DFT results

DFT (r2SCAN) run on Ru₂CO (R3m, #160) finished: volumetric mass density = 9.003 g/cm³, average nearest-neighbor distance = 2.082 angstrom, unit cell dimension a = 3.136 angstrom, unit-cell parameter c = 14.95 angstrom, average distance from the Ru site to its 6 nearest neighbors = 2.216 angstrom
hybrid DFT (HSE06) run on KNaBa₂Br₆ (potassium sodium barium bromide) (R3, #146) finished: V/N = 40.3 Å3/atom
DFT (LDA) run on HfCu₄Zn intermetallic (F4̄3m, #216) finished: ΔE_f = -0.19 eV atom⁻¹
HSE03 run on NiCu₄ intermetallic (I4/m, #87), under biaxial strain of -1.2% in the (001) plane finished: average DOS within approximately ±0.2 eV of the Fermi level = 0.309 states/eV per atom, ΔE vs. the undeformed cell = 1.668 meV/atom, half-trace of the in-plane stress tensor (compression negative) = -2.014 GPa
DFT-PBEsol run on PbMoF₆ (lead molybdenum fluoride) (R3̄, #148) (remark: doubtful) finished: volumetric mass density = 4.562 g/cm³, unit cell dimension a = 5.864 angstrom, unit-cell parameter c = 15.29 angstrom
DFT-PBEsol run on B33 NiTi (Cmcm) finished: V/N = 13.3 Å3/atom [measured: NiTi (P21/m): volume = 13.70 Å³/atom (diffraction)]
rVV10 run on SeTe₂ (P1, #1), under biaxial strain of -1% in the (001) plane finished: wavenumber of the lowest-lying optical phonon at the Brillouin zone centre (negative if imaginary) = 46.63 cm⁻¹
DFT (r2SCAN) run on SrZn₂F₆ (strontium zinc fluoride) (C2/m, #12), under biaxial strain of +2.4% in the (001) plane finished: wavenumber of the lowest-lying optical phonon at the Brillouin zone centre (negative if imaginary) = 78.91 cm⁻¹, mean high-frequency relative permittivity = 2.136, n_avg (long-wavelength limit, mean over directions) = 1.462
DFT (LDA) run on CaF2 (Fm-3m), +1.12% shear strain between [110] and [001] finished: computed electronic band gap = 7.33 eV [measured: unstrained CaF2 (Fm-3m): band gap = 12.6 eV]
DFT (r2SCAN) run on CuZn₃ intermetallic (I4/mmm, #139) finished: V/N = 13.1 Å3/atom
DFT-PBEsol run on WAl intermetallic (P4/nmm, #129) finished: computed electronic band gap = 0.00 eV
hybrid DFT (HSE06) run on CdY₃N (cadmium yttrium nitride) (Pmmm, #47) finished: K_0 = 67 GPa